DFT results

We ran MS-B86bl on BaSrHgP2 [Cmc21] and found that its average volume per atom is 29.1 Å³ per atom.
We ran DFT (LDA) on LiYS₂ [I4₁/amd] and found that its average volume per atom is 19.2 Å³ per atom.
When B4Al2PSb5 [P3m1] is calculated with PET-OMat-S (machine-learned potential), the average volume per atom is 20.5 Å³ per atom.
When Si5GeSn4 [I-4m2] (at 8 GPa) is calculated with GFN1-xTB (tight binding), the average volume per atom is 24.0 Å³ per atom.
When NiAgC₄N₄ [Cmcm] is calculated with rVV10, the average volume per atom is 16.6 Å³ per atom.
When YAgSSe [R-3m] is calculated with DFT-r2SCAN, the average volume per atom is 23.3 Å³ per atom.
As measured, PbSe (Fm-3m) has a volume of 28.71 Å³/atom (diffraction). When PbSe [R-3m] is calculated with PET-OMAD-S (machine-learned potential), the average volume per atom is 28.4 Å³ per atom.
When PtRhAl₂ [Fm3̄m] is calculated with PET-OMAD-S (machine-learned potential), the average volume per atom is 13.7 Å³ per atom.
When Cs₂TlPO₄ [Imm2] is calculated with DFT-r2SCAN, the average volume per atom is 21.4 Å³ per atom.
We ran SevenNet-l3i5 (machine-learned potential) on TiW2C2 [Immm] and found that its average volume per atom is 11.7 Å³ per atom.
When SiGeN₂O [P1] (-0.75% biaxial strain parallel to (001)) is calculated with DFT-HSE06, the average volume per atom is 12.1 Å³ per atom.
When BiSbO3 [Pna21] (-3% uniaxial strain along [100]) is calculated with DFT-PBEsol, the average volume per atom is 16.9 Å³ per atom.
When Ca5Mg [P-6m2] is calculated with rev-vdW-DF2, the average volume per atom is 39.4 Å³ per atom.
We ran DFT-r2SCAN on Sc₂InN₃ [P2/m] and found that its average volume per atom is 11.9 Å³ per atom.
We ran DFT (LDA) on AlAg₂InO₄ [P3̄m1] and found that its average volume per atom is 12.5 Å³ per atom.
When Pt₈Pd [I4/mmm] is calculated with GFN1-xTB (tight binding), the average volume per atom is 17.1 Å³ per atom.
We ran PET-OMat-S (machine-learned potential) on NaHS (sodium hydrosulfide) [I4/m] and found that its average volume per atom is 17.7 Å³ per atom.
When Ge₆SiC [R3m] (-1% [0001] uniaxial strain) is calculated with DFT (LDA), the average volume per atom is 18.7 Å³ per atom.
We ran DFT-r2SCAN on LiSbTe₂ [P4mm] and found that its average volume per atom is 29.7 Å³ per atom.
We ran MACE-MPA-0 (machine-learned potential) on CaSn₂Bi [P4/mmm] and found that its average volume per atom is 28.8 Å³ per atom.
We ran PET-OMat-S+D3(BJ) (machine-learned potential) on GeTe₂ (germanium ditelluride) [Fdd2] (-3% biaxial strain parallel to (001)) and found that its average volume per atom is 33.7 Å³ per atom.
When HfZr₂Pt₃In₃ [Amm2] is calculated with PET-OMAD-S (machine-learned potential), the average volume per atom is 19.0 Å³ per atom.
We ran DFT-PBEsol on Ti5S4 [I4/m] and found that its average volume per atom is 15.9 Å³ per atom.
We ran rigid-ion Morse (force field) on SrCu₂O₂ [I4₁/amd] (-1% [001] uniaxial strain) (remark: doubtful: it relaxed to a cell whose proportions differ from the given one's by over 8%) and found that its average volume per atom is 13.6 Å³ per atom.